Calculations on tetragonal MgZnS2 (P-4m2, #115) with DFT-PBEsol yield a volume of 20.8 Å³/atom.

With DFT (r2SCAN), we obtain for fluorite-type CoSi2 (Fm-3m) (at 20 GPa) a volume of 11.5 Å³/atom. Measurements on CoSi2 (Fm-3m) at ambient pressure find a volume of 12.87 Å³/atom (diffraction).